Crystal  Symmetry  Case  measured  Functional  Remark  Result
Sn$_{2}$TaS$_{3}$Se$_{3}$  -  neutral tin vacancy (VSn) (next to 2 S and 4 Se) in a sheet, 27-atom supercell, referenced to the pure elements  -  DFT-r2SCAN  doubtful: it includes the strain energy of another functional's geometry  E$_{form}$ 2.3 eV
monoclinic TaMnO$_{4}$  C2/m, #12  -  -  DFT-PBEsol  -  average volume per atom 13 Å³ per atom
fcc cobalt  -  -  saturation moment per atom = 1.7 μB (close-packed cubic)  DFT-PBE  -  magnetic moment 1.6 Bohr magnetons per atom
trigonal NiTeSe  P3m1, #156  (11-20) face, 3.7 Å thin film  -  DFT-PBEsol  -  electron work function 4.4 eV
NiCo$_{4}$Fe$_{2}$  -  thin film exposing the (100) face, ~10 Å thick, indexed on the ordered crystal's axes  -  DFT-PBEsol  -  near-Fermi-level density of states (DOS, window half-width ≈ 0.2 eV) 1.093 states/eV per atom; spin polarisation in the vicinity of the Fermi level -66.02 %; largest local magnetic moment (spin contribution) 2.641 Bohr magnetons
epsilon-indium monoselenide  P-6m2, #187  -  -  PET-OMat-S+D3(BJ) (machine-learned potential)  -  average volume per atom 29 Å³ per atom
ZnSiN2  P3m1  under -0.75% of biaxial strain in the (0001) plane (on the ordered crystal's own axes)  -  HSE06@PBE  -  calculated widest DOS gap near the Fermi level E$_{F}$ 2.300 eV; calculated energy of the lowest unoccupied state relative to the highest occupied state 2.300 eV
PbSn3O8  Cmmm  -  -  PBE+D3(BJ)  doubtful: the gap is so narrow that the bands may be inverted  conduction-band effective mass 0.14 mₑ
L12 InAg$_{3}$  -  -  -  r2SCAN+SOC  doubtful  near-Fermi-level density of states (DOS, window half-width ≈ 0.2 eV) 0.299 states/eV per atom
orthorhombic Ta$_{2}$CN  Pmma, #51  substitutional oxygen impurity at the nitrogen site (ON), on 1 of 8 sublattice sites  -  DFT-r2SCAN  -  near-Fermi-level density of states (DOS, window half-width ≈ 0.4 eV) 0.396 states/eV per atom
rhombohedral In$_{2}$PSb  R3m, #160  substitutional selenium impurity at the antimony site (SeSb), on 1 of 7 sublattice sites  -  DFT-r2SCAN  -  energy of substitution -0.5 eV
tetragonal Hf$_{8}$N$_{5}$  P-4m2, #115  neutral hafnium vacancy (VHf) (site 4 of 4), supercell size: 26 atoms, chemical potential limit: N-rich  -  DFT-PBEsol  -  E$_{form}$ 1.3 eV
MoN  P63/mmc  (11-20) surface, 4.2 Å film  -  DFT-r2SCAN  -  surface energy 2.6 J m-2
orthorhombic In$_{2}$PBr  Pmn2$_{1}$, #31  -  -  PET-OMat-S+D3(BJ) (machine-learned potential)  -  bulk modulus B$_{0}$ 18 GPa
trigonal WNbSe$_{3}$Te  P3m1, #156  substitutional titanium impurity at the niobium site (TiNb), on 1 of 4 sublattice sites  -  PBE+D3(BJ)  -  a-axis lattice constant 3.382 Å; lattice parameter c 13.04 Å; mean distance between the dopant and its 6 nearest neighbours 2.661 Å; relative change in volume per atom -0.227 %
trigonal Co$_{2}$Mn  P-3m1, #164  (0001) face, 6.0 Å thin film  -  DFT (LDA)  doubtful: it includes the strain energy of another functional's geometry  surface energy 2.7 J m-2
Ge3Si  C2/m  -  -  DFT-r2SCAN  -  average volume per atom 22 Å³ per atom
BiSnSbTe$_{4}$  -  isolated sheet  -  DFT-PBEsol  -  electron affinity χ 4.4 eV
orthorhombic Mo$_{2}$Ta  Fmmm, #69  (100) face, 4.8 Å thin film  -  DFT-PBEsol  -  near-Fermi-level density of states (DOS, window half-width ≈ 0.2 eV) 1.504 states/eV per atom
orthorhombic-I hafnium oxide  Pbca, #61  (001) face, 5.0 Å thin film  -  DFT-PBEsol  -  VBM depth below vacuum 7.4 eV
fcc nickel  -  -  volume = 10.94 Å³/atom (diffraction)  DFT (LDA)  -  average volume per atom 10 Å³ per atom
body-centered cubic potassium  -  (001) face, 15.6 Å thin film  K (bcc, Im-3m): mean surface energy = 0.149 J/m²  DFT-r2SCAN  -  surface energy 0.1 J m-2
tetragonal ZrHf$_{4}$N$_{5}$  I4/mmm, #139  substitutional oxygen impurity at the nitrogen site (ON) (next to 2 Hf and 4 Zr), 10% O doping  -  DFT-r2SCAN  -  near-Fermi-level density of states (DOS, window half-width ≈ 0.4 eV) 0.311 states/eV per atom
InZr$_{2}$C MAX phase  -  neutral nitrogen interstitial (N$_{\mathrm{i}}$), 32-atom supercell, referenced to the pure elements  -  PET-OMat-S (machine-learned potential)  -  E$_{form}$ -0.4 eV
tetragonal Ru$_{2}$SrAs$_{2}$  I4/mmm, #139  -  a = 4.171, c = 11.184 Å (ThCr2Si2-type tetragonal, powder XRD)  DFT-PBEsol  -  a-axis lattice constant 4.165 Å; lattice parameter c 10.98 Å; density 7.668 g/cm3; average nearest-neighbor distance 2.592 Å; shortest interatomic contact 2.410 Å
GeSi2N4  P21/m  (010) surface, 7.5 Å film  -  DFT-PBE  -  surface energy 2.4 J m-2
zinc-blende InSb  F-43m  (110) surface, 13.8 Å film  bulk InSb (zincblende, F-43m): band gap = 0.17 eV (300 K)  rev-vdW-DF2  -  calculated energy gap 0.4 eV
tetragonal NiFe$_{2}$NO  I4mm, #107  -  -  PET-OMat-S (machine-learned potential)  doubtful: it relaxed to a cell whose proportions differ from the given one's by over 8%; without LO-TO splitting  highest-frequency Γ mode without LO–TO splitting 556 cm-1
tetragonal NbTaK$_{2}$O$_{6}$  P4/mmm, #123  -  -  DFT (LDA)  -  a-axis lattice constant 3.960 Å; lattice parameter c 7.919 Å
SnGeS2Se2  Pm  sheet, 2 layers  -  PBE+D3(BJ)  doubtful  electron affinity χ 5.4 eV
orthorhombic Si$_{2}$N$_{2}$O (disilicon dinitride oxide)  Cmc2$_{1}$, #36  (110) face, 14.1 Å thin film  -  DFT-PBEsol  -  surface energy 1.9 J m-2
monoclinic Nb$_{3}$TaAs$_{4}$O$_{20}$  Pm, #6  -  -  SevenNet-0+D3(BJ) (machine-learned potential)  -  Γ-point frequency of the computational cell's topmost phonon branch 1041 cm-1; ΔH$_{mix}$ relative to TaAsO$_{5}$ (Pnma) and NbAsO$_{5}$ (Pnma) 0.053 meV atom⁻¹